## Tl₂PtI₄ (space group P4/mmm)
r2SCAN meta-GGA results
volume per atom: 41.5 Å³ per atom

## Th₃HfO₈ (space group I4̄2m)
r2SCAN meta-GGA results
volume per atom: 14.2 Å³ per atom

## yttrium oxide bromide (space group P4/nmm)
r2SCAN+D4 results
volume per atom: 20.5 Å³ per atom

## Cs₈Co₂Se₆I₃ (space group Cm)
r2SCAN+rVV10 results
volume per atom: 40.4 Å³ per atom

## Na₁₅Li₂Te₂ (space group I4/mmm), no spin
DFT (PBE) results
volume per atom: 34.3 Å³ per atom

## RbCuMoS₄ (space group I4̄)
r2SCAN meta-GGA results
volume per atom: 25.8 Å³ per atom

## dilithium chromate (space group Pmn2₁)
DFT (PBE) results
volume per atom: 13.2 Å³ per atom
observed: Li2CrO4 (R-3): volume 12.68 Å³/atom (diffraction)

## LiBi₃O₄Cl₂ (space group Amm2)
r2SCAN+rVV10 results
volume per atom: 17.7 Å³ per atom

## Na₃CuSeCl₂ (space group P6₃/mmc)
r2SCAN+rVV10 results
volume per atom: 21.0 Å³ per atom

## lithium metaantimonate (space group R3̄)
r2SCAN meta-GGA results
volume per atom: 11.3 Å³ per atom
observed: LiSbO3 (Pnna): volume 10.78 Å³/atom (diffraction)

## NaCoS₂ (space group Fd3̄m)
r2SCAN meta-GGA results
volume per atom: 15.6 Å³ per atom

## Na4TlCl5 (space group I4/m)
r2SCAN+rVV10 results
volume per atom: 24.2 Å³ per atom

## SrIrPtSnSi (space group P4/nmm)
r2SCAN meta-GGA results
volume per atom: 19.8 Å³ per atom

## Ta₂Ni₉Zn (space group R3̄m)
r2SCAN meta-GGA results
volume per atom: 11.7 Å³ per atom

## SrGd₂Mg₂ (space group I4/mmm)
DFT (PBE) results
volume per atom: 32.3 Å³ per atom

## AgNi2O4 (space group P2/m)
r2SCAN meta-GGA results
volume per atom: 11.8 Å³ per atom

## TiV3C4 (space group I4/mmm)
r2SCAN meta-GGA results
volume per atom: 9.2 Å³ per atom

## Tl₂Ba₂Se₃ (space group R3̄m)
r2SCAN+rVV10 results
volume per atom: 35.1 Å³ per atom

## Rb4K2Fe2O5 (space group C2/m)
r2SCAN meta-GGA results
volume per atom: 21.3 Å³ per atom

## KAg2VS4 (space group Pma2)
r2SCAN+rVV10 results
volume per atom: 26.7 Å³ per atom

## ScCo₆SiP₃ (space group P6̄m2)
r2SCAN meta-GGA results
volume per atom: 11.4 Å³ per atom

## SrAcAsTe (space group P4/nmm)
r2SCAN+rVV10 results
volume per atom: 34.8 Å³ per atom

## lanthanum strontium aluminate (space group Cmcm)
r2SCAN meta-GGA results
volume per atom: 12.7 Å³ per atom

## BaTa2O6 (space group Amm2)
r2SCAN meta-GGA results
volume per atom: 14.7 Å³ per atom